Simulation summary

According to PBE+D3(BJ), a freestanding sheet of GeSSe (+1% biaxial strain in its plane) (remark: without LO-TO splitting) has a highest optical phonon frequency at Γ of 363 1/cm.
According to PET-OMat-S (machine-learned potential), manganese platinum fluoride (Mn3PtF8) in P-42m, tetragonal has an average volume per atom of 12.7 A^3/atom.
At the MS2 level, scandium iron germanide (ScFeGe) in P-62m, hexagonal (+1% biaxial strain in the (10-10) plane) shows a computed energy band gap of 0.00 eV.
According to EAM (force field), PtFe4 in I4/mmm has a GH of 86.41 GPa and a VRH-averaged elastic modulus E of 228.0 GPa.
At the DFT-PBEsol level, magnesium zinc oxide (Mg3ZnO4) in Imm2, orthorhombic (-1% uniaxial strain along [100]) shows a me* of 0.30 m₀.
According to DFT-PBEsol, rutile hafnium oxide in P4_2/mnm, tetragonal (remark: without LO-TO splitting) has a highest optical phonon frequency at Γ of 799 1/cm. As measured, HfO2 (monoclinic, P21/c) has a highest zone-centre phonon of 774 cm⁻¹ (highest Raman-active mode, Raman spectroscopy).
At the DFT-PBEsol level, intermetallic CrFeCoCu in F-43m, cubic shows a length of lattice vector a of 5.680 Å.
According to rev-vdW-DF2, Ti2PtSe2Te4 in P3m1 has a length of lattice vector a of 3.808 Å, a c-axis length of 18.01 Å, a crystal density of 7.040 g/cm^3, a mean nearest-neighbour distance of 2.662 Å, a shortest Se–neighbor distance in the first coordination shell of 2.581 Å and a largest Se–ligand distance in the first coordination shell of 2.588 Å.
At the DFT-PBE level, Zr4S7Se in R3m, rhombohedral shows a me* of 0.29 m₀.
According to DFT-PBEsol, lithium yttrium sulfide (LiYS2) in R-3m, rhombohedral has a crystal density of 3.389 g/cm^3, a mean nearest-neighbour distance of 2.692 Å, a length of lattice vector a of 3.862 Å, a c-axis length of 18.21 Å and a mean bond length between the Y site and its 6 nearest neighbours of 2.707 Å. Experimentally, it has a = 3.898, c = 18.56 Å.
At the PET-OMAD-S+D3(BJ) (machine-learned potential) level, 1T-tin diselenide (remark: without LO-TO splitting) shows a highest optical phonon frequency at Γ of 232 1/cm.
According to DFT-PBEsol, magnesium cobalt germanide (MgCo6Ge6) in P6/mmm, hexagonal (+2.4% uniaxial strain along [11-20]) has a computed energy band gap of 0.00 eV.